1. InAlN2 (Cm): r²SCAN mass density 5.495 g cm⁻³, mean nearest-neighbour distance 1.958 angstrom, lattice parameter a 12.12 angstrom, unit-cell parameter b 3.306 angstrom, lattice parameter c 5.783 angstrom, lattice angle β of the conventional cell 117.7 °
2. In$_2$Ga$_4$AsN$_3$Sb$_2$ (P1, No. 1): PBEsol (remark: doubtful: it relaxed to a cell whose proportions differ from the given one's by over 8%) formation energy from the elements -0.03 eV atom⁻¹
3. HgTe (F-43m), +2% uniaxial strain along [111]: PBEsol lowest q = 0 optical phonon frequency ν$_{opt}$ (minus sign if imaginary) 105.9 1/cm, average lattice thermal conductivity at 300 K 2.186 W/(m K), phonon thermal conductivity perpendicular to the c-axis at 300 K 2.145 W/(m K), lattice contribution to the c-axis thermal conductivity at 300 K 2.269 W/(m K), average κ$_L$ at 300 K (isotopically pure) 2.196 W/(m K); vs lab value: HgTe (F-43m): thermal conductivity = 2 W/(m K) (298 K, undoped); unstrained HgTe (F-43m): thermal conductivity = 2.5 W/(m K) (300 K), thermal conductivity = 0.02 W/(cm K)
4. BaSrCa2Sb2O (I4mm): WC (remark: doubtful: it includes the strain energy of another functional's geometry) formation energy from the elements -1.70 eV atom⁻¹
5. HSe (P$\bar{1}$, No. 2): BEEF-vdW atomic volume 23.4 Å3/atom
6. CaMg$_2$NBi (P4/mmm, No. 123): r²SCAN atomic volume 19.2 Å3/atom
7. ZnO (P3m1), +2.4% biaxial strain in the (0001) plane: r²SCAN atomic volume 12.1 Å3/atom; vs lab value: unstrained ZnO (P63mc): volume = 11.90 Å³/atom (293 K, diffraction)
8. ordered AlP$_{0.625}$Sb$_{0.375}$ (Pm, No. 6), (010)-plane biaxial strain: +1.5%: PBEsol lowest q = 0 optical phonon frequency ν$_{opt}$ (minus sign if imaginary) 38.42 1/cm
9. GaPbO$_3$ (P$\bar{3}$1m, No. 162): TASK calculated band gap 0.32 eV
10. KY$_2$F$_7$ (Cmmm, No. 65): r2SCAN+D3(BJ)-ATM one-third of the trace of the high-frequency dielectric tensor 2.064, polarization-averaged long-wavelength refractive index 1.437
11. HfRuCoAl (F-43m): HSEsol speed of sound (longitudinal, polycrystalline) 6.081 km s⁻¹, transverse acoustic velocity v$_T$ in polycrystalline form 3.570 km s⁻¹, Debye temperature derived from elastic moduli 489.9 K
12. CaSiSeO$_6$ (P312, No. 149): PBEsol (remark: doubtful) hole effective mass (harmonic mean over directions) 4.294 m_0